Calculated properties

- CsCuZrS₃ (cesium copper zirconium sulfide) (Cmcm): LAK formation energy -1.5 eV/atom
- NaCl-type yttrium monosulfide: revTPSS bulk modulus 98 GPa; vs experiment: bulk modulus 93 GPa (powder, high-pressure energy-dispersive XRD)
- sulvanite Cu₃VS₄: OFR2 lattice constant a 5.334 Å; vs experiment: a = 5.38 Å (H2_4, diffraction)
- chalcopyrite lithium gallium telluride: rev-vdW-DF2 formation energy -0.6 eV/atom
- europium monoxide (Fm3̄m): DFT (r2SCAN) longitudinal speed of sound 4.71 km/s, transverse speed of sound 2.75 km/s, Debye temperature 358 K; vs experiment: Debye temperature 350 K (single crystal, from elastic constants, from ultrasonic elastic constants at 78 K)
- La₃Si₂ (lanthanum silicide) (P4/mbm): LAK volume 29 Å³/atom
- strontium nitrate (Pa3̄): B3LYP electronic permittivity 2.34; vs experiment: electronic permittivity 2.46
- AuCu3-type YPd₃: SCAN formation energy -0.9 eV/atom; vs experiment: formation enthalpy -316 kJ/mol (direct synthesis calorimetry)
- indium monotelluride (Fm3̄m): r2SCAN0 volume 30 Å³/atom; vs experiment: volume 29.22 Å³/atom (diffraction)
- wurtz-kesterite Li₂ZnSnSe₄, on the r2SCAN structure: an optimally tuned hybrid with spin-orbit coupling computed least direct gap 3.09 eV; vs experiment: band gap 1.87 eV (monoclinic)
- boron carbide (Cm): DFT (PBEsol) bulk modulus 245 GPa; vs experiment: B4C (R-3m): bulk modulus 235 GPa (ambient, ultrasonic)
- 1T-tin diselenide: hybrid DFT (HSE06) lattice constant a 3.825 Å, lattice constant c 6.935 Å; vs experiment: a = 3.811 Å (CdI2 type (C6))
- gadolinium aluminate perovskite: r2SCAN, with HSE06's ε∞ static dielectric constant 19; vs experiment: static permittivity 14.7 (orthorhombic perovskite, ceramic, 298 K, microwave (X-band), sintered up to 97% dense, post-resonator method)
- Cs₃Bi₂I₆Cl₃ (P3̄m1): DFT (PBE) formation energy -1.1 eV/atom
- rocksalt lead telluride: DFT (r2SCAN) lattice constant a 6.536 Å; vs experiment: a = 6.461 Å (single crystal, undoped)
- orthorhombic LaInO3 (Pnma): DFT (r2SCAN) lattice constant a 5.949 Å, lattice constant b 8.250 Å, lattice constant c 5.733 Å; vs experiment: a = 5.933, b = 8.22, c = 5.712 Å (powder XRD, on the paper's own axes)